Calculated properties

Sr2RuGa in R3m, rhombohedral was studied in PBEsol+DMFT, where its highest long-lived on-site d-electron moment in the paramagnetic (PM) phase equals 0.085 Bohr magnetons, its highest instantaneous on-site magnetic moment of the d electrons equals 1.380 Bohr magnetons and its quasiparticle mass enhancement factor m*/m_b equals 1.091.
Within DSH, Mg3Sc2O6 in R3m, rhombohedral is found to have a theoretical minimum direct band gap of 6.438 eV.
Within N12-SX, BaAg2Cl8 in I422, tetragonal is found to have a theoretical minimum direct band gap of 1.946 eV.
Within HSE06, Li2CdI4 in P-42m, tetragonal (+2.4% (001) biaxial strain) is found to have a theoretical band gap of 3.65 eV.
Within r²SCAN+D3(BJ), Rb2PdS2 in Immm, orthorhombic is found to have a formation energy per atom of -1.13 eV atom⁻¹.
YTaO4 in Cmc21 was studied in HSE06, where its formation energy per atom equals -3.33 eV atom⁻¹. Measurements on YTaO4 (M' monoclinic, P2/c) find a formation enthalpy of -2067 kJ/mol (powder, 298 K, oxide melt solution calorimetry with literature oxide enthalpies).
Ir2RhZn in Pmm2, orthorhombic was studied in r²SCAN+SOC, where its DOS near E_F (about ±0.2 eV) equals 0.850 states/eV per atom and its avg. Fermi velocity v_F equals 3.239 10⁵ m/s.
davemaoite (CaSiO3) in Pm-3m, cubic (+4.5% (110) biaxial strain) was studied in HSE06, where its lowest optical phonon frequency at Γ (imaginary shown as negative) equals 127.2 cm⁻¹.